Formula & Symmetry & System & Theory & Average volume per atom [Å³/atom] & measured \\
\hline
MgSn$_5$O$_6$ & P4mm, No. 99 & +2% biaxial strain parallel to (001) & rev-vdW-DF2 & 18 & - \\
LuNiPb & P6$_3$mc, No. 186 & - & r2SCAN meta-GGA & 21 & - \\
GeC & P21/m & at 2.5 GPa & GGA-PBEsol & 12 & - \\
ZnCs2CdF6 & P4/mmm & at 3 GPa & HSE06 hybrid DFT & 16 & - \\
AlB$_6$As$_7$ & R3, No. 146 & - & PET-OMat-S (machine-learned potential) & 15 & - \\
Ba$_2$Ag$_3$Se$_2$P$_2$ & I4/mmm, No. 139 & - & PET-MAD-S 1.6 (machine-learned potential) & 26 & - \\
BiSe2 & C2/m & - & r²SCAN+D3(BJ) & 28 & - \\
CaIrPb$_2$ & Cmcm, No. 63 & +1% biaxial strain parallel to (001) & r2SCAN meta-GGA & 24 & - \\
C$_4$H$_{14}$I$_2$CoN$_2$O$_6$ & P2$_1$/c, No. 14 & - & HISS & 13 & - \\
parkerite-type Pd$_3$Bi$_2$Se$_2$ & - & -1.5% [001] uniaxial strain & PET-MAD-S 1.6 (machine-learned potential) & 22 & - \\
C$_8$H$_{18}$N$_2$O$_4$ & C2/m, No. 12 & - & r²SCAN+D3(BJ)-ATM & 8 & volume = 8.38 Å³/atom (298 K, diffraction) \\
Hf$_4$NiGaN$_2$ & P$\bar{6}$m2, No. 187 & - & r2SCAN meta-GGA & 15 & - \\
VPd$_5$Te & P4/mmm, No. 123 & -1.5% [001] uniaxial strain & GGA-PBEsol & 16 & - \\
tetragonal HgO & - & - & SevenNet-l3i5 (machine-learned potential) & 15 & HgO (Imm2): volume = 16.13 Å³/atom (diffraction) \\
HfFe$_4$Cu & F$\bar{4}$3m, No. 216 & - & PET-OMat-S (machine-learned potential) & 13 & - \\
Ag$_3$Pd$_2$Sn & C2, No. 5 & at 10 GPa & r2SCAN meta-GGA & 16 & - \\
Hg$_6$S$_4$SeTe & P3m1, No. 156 & - & Stillinger-Weber (force field) & 27 & - \\
TiMo$_3$ & Immm, No. 71 & - & GGA-PBEsol & 15 & - \\
HgF & I4/mmm, No. 139 & at 1 GPa & vdW-DF-cx & 17 & HgF (I4/mmm) at ambient pressure: volume = 18.25 Å³/atom (diffraction) \\
Mn2YP2 & I4/mmm & - & MACE-MPA-0 (machine-learned potential) & 14 & - \\
V$_5$Se$_4$ & I4/m, No. 87 & - & PET-OMAD-S (machine-learned potential) & 15 & - \\
Sr7In3O2 & Cmmm & +2% uniaxial strain along [100] & MACE-MPA-0 (machine-learned potential) & 29 & - \\
A15 Ta3Au & Pm-3n & - & EAM (force field) & 19 & volume = 17.78 Å³/atom (diffraction) \\
ordered Cs$_{0.5}$K$_{0.5}$CuC$_2$ & P4/mmm, No. 123 & +0.5% biaxial strain parallel to (001) & PET-OMat-S (machine-learned potential) & 27 & - \\